{"formula": "HoAgTe2", "sg": "P-421m", "xc": "DD-RSH-CAM", "remark": "4f levels left out", "calculated bandgap energy [eV]": 1.5}
{"formula": "Sc4SiTe3", "sg": "P2/c", "xc": "HSE06 hybrid DFT", "calculated bandgap energy [eV]": 0.0}
{"formula": "AgZn2BO4", "sg": "I-42m", "xc": "HSE06 hybrid DFT", "calculated bandgap energy [eV]": 2.1}
{"formula": "BaAl2O4", "sg": "P6322", "experiment": "BaAl2O4 (P63): optical gap 6.5 eV (roughly, at 10 K, by ultraviolet excitation spectroscopy, on a powder)", "xc": "HSE06 hybrid DFT", "calculated bandgap energy [eV]": 5.6}
{"formula": "CaZn2P2", "sg": "P-3m1", "xc": "DD-r2SCANH with spin-orbit coupling", "calculated bandgap energy [eV]": 1.6}
{"formula": "Ga11Si36BC36N12", "sg": "Cm", "xc": "r2SCAN meta-GGA", "calculated bandgap energy [eV]": 3.1}
{"formula": "pyrochlore Dy2Sn2O7", "xc": "HSE06 hybrid DFT", "remark": "4f levels left out", "calculated bandgap energy [eV]": 4.5}
{"formula": "BaSn2O5", "sg": "Pnma", "xc": "HSE06 hybrid DFT", "calculated bandgap energy [eV]": 3.4}
{"formula": "Mn3InN", "sg": "Pm-3m", "xc": "GGA-PBEsol", "remark": "without spin-orbit coupling", "calculated bandgap energy [eV]": 0.0}
{"formula": "NbCoB3", "sg": "Cmcm", "xc": "r2SCAN meta-GGA", "calculated bandgap energy [eV]": 0.0}
{"formula": "BaCa2V2O8", "sg": "R-3", "xc": "HSE06 hybrid DFT", "calculated bandgap energy [eV]": 5.4}
{"formula": "BiAl2Se4", "sg": "P4/nnc", "case": "start: r²SCAN", "xc": "GW (G0W0@r2SCAN)", "calculated bandgap energy [eV]": 3.4}
{"formula": "Ba2YPaO6", "sg": "Fm-3m", "xc": "r2SCAN meta-GGA", "calculated bandgap energy [eV]": 3.9}
{"formula": "Ba3Rh(CN)3", "sg": "P63/m", "xc": "HSE06 hybrid DFT", "calculated bandgap energy [eV]": 1.0}
{"formula": "La3LuSe6", "sg": "Pnnm", "experiment": "band gap 1.26 eV (powder, diffuse reflectance)", "xc": "HSE06 hybrid DFT", "calculated bandgap energy [eV]": 1.1}
{"formula": "Ca2Ru3O8", "sg": "C2/m", "xc": "r2SCAN meta-GGA", "calculated bandgap energy [eV]": 0.4}